Computed values

At the DFT-r2SCAN level, LiIr4Al3 (Im-3m, no. 229) shows a heat of formation of -0.88 eV/atom. According to r²SCAN+rVV10, Sr2Bi2Se5 (Pnma, no. 62) has a heat of formation of -1.27 eV/atom. At the DFT-r2SCAN level, Ni3Ir2 (R-3m) shows a heat of formation of 0.04 eV/atom. According to DFT-r2SCAN, Sc2Fe3Ru (P63/mmc, no. 194) has a heat of formation of -0.26 eV/atom. According to r²SCAN+rVV10, Ag2CuPSe4 (I-42m, no. 121) has a heat of formation of -0.10 eV/atom. At the r²SCAN+U level, CaNiO2 (R-3m, no. 166) shows a heat of formation of -2.21 eV/atom. At the DFT-r2SCAN level, Bi12In3AlO28 (C2, no. 5) (NM calculation) shows a heat of formation of -1.35 eV/atom. According to r²SCAN+rVV10, AgAlP2Se6 (C2) has a heat of formation of -0.38 eV/atom. According to DFT-r2SCAN, Mg2Ga (P-62c, no. 190) has a heat of formation of -0.15 eV/atom. Experiment gives it a formation enthalpy of -35.1 kJ/mol (referred to solid Mg and solid Ga). At the DFT-HSE06 level, Al3BN4 (Cm, no. 8) shows a heat of formation of -1.21 eV/atom. According to DFT-HSE06, ZrBe8Si7As4P12 (P1, no. 1) has a heat of formation of -0.40 eV/atom. According to DFT-PBEsol, CdGa2SnAs4 (I-42m) has a heat of formation of -0.18 eV/atom. At the r²SCAN+rVV10 level, NiHfBr6 (P-31c) shows a heat of formation of -1.24 eV/atom. According to r²SCAN+rVV10, Ag2Se (Pnma, no. 62) has a heat of formation of -0.11 eV/atom. Experimentally, Ag2Se (P212121) has a formation enthalpy of -43 kJ/mol (298 K, thermochemical tables). According to DFT-r2SCAN, AgMg2InS4 (Cm, no. 8) has a heat of formation of -1.09 eV/atom. At the r²SCAN+rVV10 level, YInSe3 (Pnma, no. 62) shows a heat of formation of -1.35 eV/atom. At the DFT-r2SCAN level, Ir3Si2 (Pnma, no. 62) shows a heat of formation of -0.41 eV/atom. At the DFT-r2SCAN level, PtSc7Mo12O48 (P1, no. 1) shows a heat of formation of -2.52 eV/atom. At the r²SCAN+rVV10 level, La6BiS4 (Cmcm, no. 63) shows a heat of formation of -2.00 eV/atom. According to PBE0, Zn7Hf8VF48 (R-3) has a heat of formation of -3.47 eV/atom. According to r²SCAN+rVV10, NiOsSb4 (C2/m, no. 12) has a heat of formation of -0.12 eV/atom. According to DFT-r2SCAN, ScInTe2 (R-3m, no. 166) has a heat of formation of -1.00 eV/atom. According to DFT-r2SCAN, Ru5ZnSi4 (R-3m, no. 166) has a heat of formation of -0.59 eV/atom. At the DFT-r2SCAN level, ThCr2B6 (Immm, no. 71) shows a heat of formation of -0.56 eV/atom. According to MS2, ScNbNi6 (P63/mmc) has a heat of formation of -0.34 eV/atom. According to DFT-r2SCAN, G-La2Si2O7 (P21/c, no. 14) has a heat of formation of -3.48 eV/atom. According to DFT-r2SCAN, Ba5Cu40P20Cl (I4/m, no. 87) (NM calculation) has a heat of formation of -0.32 eV/atom. At the DFT-r2SCAN level, Sr3La(CN2)2F5 (Cm, no. 8) shows a heat of formation of -2.59 eV/atom. According to B3LYP, Bi2Au4O5 (Pnna, no. 52) has a heat of formation of -0.52 eV/atom. At the DFT-r2SCAN level, LiIn2AsTe2 (Cc, no. 9) (NM calculation) shows a heat of formation of -0.62 eV/atom. According to DFT-r2SCAN, V9C2N4 (P-3c1, no. 165) has a heat of formation of -0.97 eV/atom. At the DFT-r2SCAN level, Ti6GaC4 (Pmmn, no. 59) shows a heat of formation of -0.90 eV/atom.